First-principles data

crystal  symmetry  case  theory  remark  result  observed
NbRu$_{4}$TaTi$_{2}$  R$\bar{3}$m  neutral titanium-on-niobium antisite (Ti$_{\mathrm{Nb}}$), relative to the pure elements, supercell of 32 atoms  PET-MAD-S 1.6 (machine-learned potential)  -  formation energy -1.25 eV  -
Co$_{4}$Ir  C2/m  (100) facet, 7.3 Å thick layer  PBE  -  electronic DOS in a window of about ±0.2 eV centered on the Fermi energy 1.363 states/eV per atom; spin polarization near the Fermi level -50.87 %; largest atomic spin magnetic moment 1.868 μB  -
Ag$_{2}$Th  P6/mmm  (11$\bar{2}$0) facet, 9.6 Å thick layer  PBEsol  -  workfunction 3.86 eV  -
AgS$_{3}$Ta  Cmcm  (110) facet, 13.0 Å thick layer  PET-OMAD-S (machine-learned potential)  -  surface energy γ 0.95 J m⁻²  -
Hf$_{3}$O$_{8}$Zr  Pmm2  bismuth replacing hafnium (Bi$_{\mathrm{Hf}}$) (site 1 of 2), 1 in every 6 substituted  PBEsol  doubtful  substitution energy E$_{sub}$ 8.18 eV  -
antimony trisulfide  -  iodine replacing sulfur (I$_{\mathrm{S}}$) (6-fold site) in a sheet, -0.5% in-plane biaxial strain, 8.33% I doping  PBEsol  doubtful  total spin magnetic moment of the cell 0.323 μB; largest atomic spin magnetic moment 0.023 μB  -
SnGe3  R3m  (11-20) surface, 6.4 Å film, hydrogen-capped  PBE  -  electron affinity 3.75 eV  -
hexagonal diamond Si  P63/mmc  (10-11) surface, 10.3 Å film, hydrogen-capped  PBEsol  -  computed band-gap energy 0.73 eV  bulk Si (4-layer polytype, P63/mmc): band gap 1.2 eV (optical transmission)